Simulation summary

| crystal | symmetry | theory | result | observed |
|---|---|---|---|---|
| Zn2AuGaO4 | No. 164 | r²SCAN | formation enthalpy -1.45 eV atom⁻¹ | - |
| CrTiO3 | P-1 | r2SCAN+U | maximum magnetic moment on an individual atom 2.44 Bohr magnetons; spontaneous magnetization 0.00 T; energy by which FM order is favored over the best competing order -14 meV per magnetic atom | - |
| Ca3Ni7Cu2 | R-3m | GGA-PBE | magnetic moment 0.00 μ_B/atom | - |
| K2AgSb | No. 63 | r²SCAN | calculated E_g^dir 1.64 eV | - |
| BiSeI | No. 62 | HSE | calculated E_g^dir 2.13 eV | BiSeI (Pnma): smallest direct gap = 1.39 eV (film, room-temperature photoluminescence peak) |
| CdPoO3 | No. 9 | r2SCAN+rVV10 | bulk modulus K 69 GPa | - |
| NaGaSi2O6 | C2/c | r²SCAN | crystal density 3.89 g/cm³; energy above the convex hull of competing phases -20 meV per atom; energy of cohesion 5.72 eV atom⁻¹ | - |
| Fr4Sn2S5 | Cmc21 | r²SCAN | volume per atom 41.1 Å³ per atom | - |
| SmO(OH) | No. 11 | vdW-DF-cx | formation enthalpy -2.66 eV atom⁻¹ | - |
| La2Ir7 | No. 166 | r²SCAN | bulk modulus K 211 GPa | - |
| Cs2HgSnSe4 | I-42m | HSE | calculated bandgap 2.42 eV | - |
| SrMnSi2O6 | No. 44 | r2SCAN+U | magnetic moment 0.00 μ_B/atom | - |
| Rb2LiInI6 | No. 225 | r2SCAN+rVV10 | crystal density 4.40 g/cm³; energy above the convex hull of competing phases 55 meV per atom; energy of cohesion 2.62 eV atom⁻¹ | - |
| FeRhAs4 | No. 10 | r²SCAN | magnetic moment 0.00 μ_B/atom | - |
| Sr3Rh2Si3O12 | Ia-3d | r²SCAN | magnetic moment 0.00 μ_B/atom | - |
| Li3CaF5 | No. 63 | r²SCAN | formation enthalpy -3.49 eV atom⁻¹ | - |
| orthorhombic Sr2Si | No. 62 | HSE | calculated bandgap 0.79 eV | - |
| ThTeSe | P213 | r²SCAN | magnetic moment 0.00 μ_B/atom | - |
| VMn2SiB4 | Pmmm | GGA-PBE | magnetic moment 0.24 μ_B/atom | - |
| BaAg2Sn2 | No. 139 | r²SCAN | crystal density 7.25 g/cm³; energy above the convex hull of competing phases -13 meV per atom; energy of cohesion 3.29 eV atom⁻¹; density of states at the Fermi level 0.35 per eV per atom | density = 7.47 g/cm³ (ThCr2Si2 type, X-ray density, X-ray diffraction) |
| Cs2KTaS4 | No. 19 | r²SCAN | magnetic moment 0.00 μ_B/atom | - |
| Li3AuO2 | No. 72 | r²SCAN | crystal density 6.57 g/cm³; energy above the convex hull of competing phases 112 meV per atom; energy of cohesion 3.78 eV atom⁻¹ | - |
| FeHPO4·H2O | P21 | r2SCAN+U | crystal density 2.65 g/cm³; energy above the convex hull of competing phases 10 meV per atom | - |
| GaO | No. 11 | HSE | formation enthalpy -1.49 eV atom⁻¹ | - |